DFT results

[DFT (r2SCAN)] TiCe4O4Se4 (C2/m): magnetization = 0.17 T, spin polarisation at the Fermi level = 100 %
[DFT (r2SCAN)] Ni2Fe (C2/m): magnetization = 1.54 T, spin polarisation at the Fermi level = -66 %; vs lab value: Ni2Fe (alloy, Fm-3m): saturation moment per atom = 1.444 μB (2 K, SQUID)
[DFT (r2SCAN)] Co5Ca2C4 (Fmmm): magnetization = 0.073 T, spin polarisation at the Fermi level = 10 %
[DFT (r2SCAN)] CrCu2Na2Se4 (C2/m): magnetization = 0.18 T, spin polarisation at the Fermi level = 15 %
[DFT (r2SCAN)] Sc2MgZr5 (Amm2): magnetization = 0.063 T, spin polarisation at the Fermi level = -16 %
[DFT (r2SCAN)] Ni12Fe3Si (P4/mmm): magnetization = 1.14 T, spin polarisation at the Fermi level = -55 %
[DFT (r2SCAN)] IrHf3Sr4O12 (P-1): magnetization = 0.044 T, spin polarisation at the Fermi level = -100 %
[DFT (r2SCAN)] NaZnC2O6 (R-3): magnetization = 0.11 T, spin polarisation at the Fermi level = -100 %